CeCoGe3 (I4mm): theory against experiment

### Net moment
| source | value | notes |
|---|---|---|
| r2SCAN | 0 μB/atom | calculated |
| experiment | 0.086 μB | saturation moment per atom, single crystal, in a saturating field, along c, magnetization |

### Volume
| source | value | notes |
|---|---|---|
| r2SCAN+SOC | 17.84 Å³/atom | calculated |
| PET-OMat-S (machine-learned potential) | 18.24 Å³/atom | calculated |
| r2SCAN | 17.81 Å³/atom | calculated |
| HSE06 | 17.41 Å³/atom | calculated |
| PBEsol | 17.43 Å³/atom | calculated |
| LDA | 17.13 Å³/atom | calculated |
| experiment | 18.34 Å³/atom | diffraction |